Simulation summary

AlCHf2 MAX phase (P63/mmc, no. 194) / r2SCAN / mean atomic volume: 16.5 A^3/atom
S4Sn3 (R-3m, no. 166) / r²SCAN+rVV10 / mean atomic volume: 26.1 A^3/atom
I2InK (P4/mmm, no. 123) / r2SCAN / mean atomic volume: 38.5 A^3/atom
C2Cs2Pt (P-3m1, no. 164) / r2SCAN / mean atomic volume: 29.2 A^3/atom [lab value: volume = 28.71 Å³/atom (diffraction)]
LaPRu (I41md, no. 109) / r2SCAN / mean atomic volume: 20.6 A^3/atom
Br2O4Sr3Te (Amm2, no. 38) / r2SCAN / mean atomic volume: 21.5 A^3/atom
GeNiPt2 (I4/mcm, no. 140) / r2SCAN / mean atomic volume: 13.9 A^3/atom
YNiIn (P-62m) / r2SCAN / mean atomic volume: 20.0 A^3/atom
PbI2 (Pnma) / r²SCAN+rVV10 / mean atomic volume: 43.3 A^3/atom [lab value: PbI2 (R-3m): volume = 41.84 Å³/atom (diffraction)]
N6Th3Ti2 (I4/mmm, no. 139) / r2SCAN / mean atomic volume: 13.9 A^3/atom
B6CLi (Amm2, no. 38) / r2SCAN / mean atomic volume: 7.6 A^3/atom
NaZrTcH6 (F-43m) / LDA / mean atomic volume: 8.1 A^3/atom